In2GaAl3N6 (P31m); SevenNet-0 (machine-learned potential); ΔHf -0.72 eV atom⁻¹
Bi2O2Te (bismuth oxytelluride) (I4/mmm), (101) face, film thickness 11.4 Å; GGA-PBEsol; ionization potential (IP) 3.95 eV
ZrS2 (zirconium disulfide), neutral V_{S} in a sheet, biaxial strain ε∥ = -0.75%, cell size 36 atoms; HSE; calculated max. energy gap near EF 1.791 eV; total spin moment per cell 0.000 Bohr magnetons; largest single-site spin moment (m_max) 0.000 Bohr magnetons
Ti3Fe5 (Im-3m); GGA-PBEsol; ΔHf -0.31 eV atom⁻¹
Ca3Hg3AsP2 (P-6); PET-OMAD-S (machine-learned potential); ω_max(Γ) of the simulation cell 199.1 cm^-1
KFe2As2(101) slab (I4/mmm), film thickness 7.1 Å; revPBE (remark: doubtful: it includes the strain energy of another functional's geometry); surface energy γ 0.69 J/m²
CuZnSe2(11-20) slab (R3m), film thickness 7.8 Å; PW91 (remark: doubtful: it includes the strain energy of another functional's geometry); surface energy γ 0.36 J/m²
In (indium), slab model of the (0001) surface, ~14 Å thick, outermost In replaced by Ge; GGA-PBEsol; calculated energy band gap 0.00 eV
SnGe9 (R3m), neutral Sn_{Ge} (site 3 of 9), 30-site supercell, μ_Sn at the Sn-rich limit; LDA (remark: doubtful: it includes the strain energy of another functional's geometry); formation energy 0.03 eV
MgScInC2 (P-4m2); GGA-PBEsol; K0 87 GPa
CuAu-ordered InGaP2 (P-4m2); RPBE; volume 24.4 Å³/atom
GaAlP2(100) slab (P-4m2), film thickness 13.6 Å; GGA-PBE; surface energy γ 0.82 J/m²
CaMn2P2(11-20) slab (P-3m1), film thickness 5.6 Å; GGA-PBE; work function Φ 3.09 eV
YLu3O6 (R3); HSE06@PBE; calculated energy band gap 6.31 eV
theta-CuGa2; PW91; density of electronic states g(E) within roughly 0.2 eV on either side of the Fermi level 0.252 states/eV per atom; ⟨vF⟩ 11.28 10⁵ m/s
Ge6Si3C (Cm); GFN1-xTB (tight binding); volume 21.1 Å³/atom
SnGeN2(010) slab (Ima2), film thickness 11.5 Å; GGA-PBEsol; surface energy γ 1.20 J/m²
Ta3Al5 (P4/mmm), Si_{Al} (next to 6 Al and 6 Ta), substituted fraction x = 1/20; GGA-PBE; substitutional energy 0.37 eV
CsNbWO6 (Imma), neutral W vacancy, 36-atom cell; GGA-PBEsol; calculated max. energy gap near EF 2.185 eV; calculated energy gap between occupied and unoccupied states 0.000 eV [measured: undoped CsNbWO6 (alloy, Fd-3m): band gap 3.5 eV (diffuse reflectance)]
HfSiS (P4/nmm), neutral Si vacancy, under -1% of biaxial strain in the (001) plane, 24-atom cell, from the pure elements; LDA (remark: doubtful: it includes the strain energy of another functional's geometry); formation energy 2.38 eV
TaNbC2(11-20) slab (P-6m2), film thickness 9.2 Å; r²SCAN; work function Φ 4.03 eV
Hf2Ti2C3N(11-20) slab (R-3m), film thickness 7.9 Å; GGA-PBEsol; density of electronic states g(E) within roughly 0.2 eV on either side of the Fermi level 0.299 states/eV per atom
Cu2NiSn (P21/m), (010) surface, 4.3 Å film; GGA-PBEsol; surface energy γ 1.21 J/m²
NiCu2(111) slab (Fm-3m), film thickness 9.3 Å; GGA-PBEsol; surface energy γ 1.29 J/m²
TiWCN (P3m1), Ta_{W}, doped with 25% tantalum; LDA (VWN); density of electronic states g(E) within roughly 0.4 eV on either side of the Fermi level 0.553 states/eV per atom; total spin moment per cell 0.005 Bohr magnetons; largest single-site spin moment (m_max) 0.001 Bohr magnetons
SnPtSSe3 (Pm); PBE+D3(BJ); mean interlayer distance 5.344 Å
TiNb3C2N2 (P-6m2); r²SCAN; ΔHf -1.08 eV atom⁻¹
Hg2SSe (Pmc21); GGA-PBEsol; volume 27.2 Å³/atom
MgCdZn4O6 (P3m1), neutral Mg_{Zn} (site 4 of 4), 36 atoms per supercell; HSE06@PBE; calculated max. energy gap near EF 1.821 eV; calculated energy gap between occupied and unoccupied states 1.821 eV
TiSn2Se6 (P-3m1), neutral Sn_{Ti}, 36 atoms per supercell, pure elements as reference; LDA; formation energy 2.52 eV
FeCoPd(100) slab (I4mm), film thickness 5.8 Å; GGA-PBE; work function Φ 4.57 eV
HfO2 (hafnium oxide), slab model of the (001) surface, ~10 Å thick, outermost O replaced by S; GGA-PBE; ionization potential (IP) 6.85 eV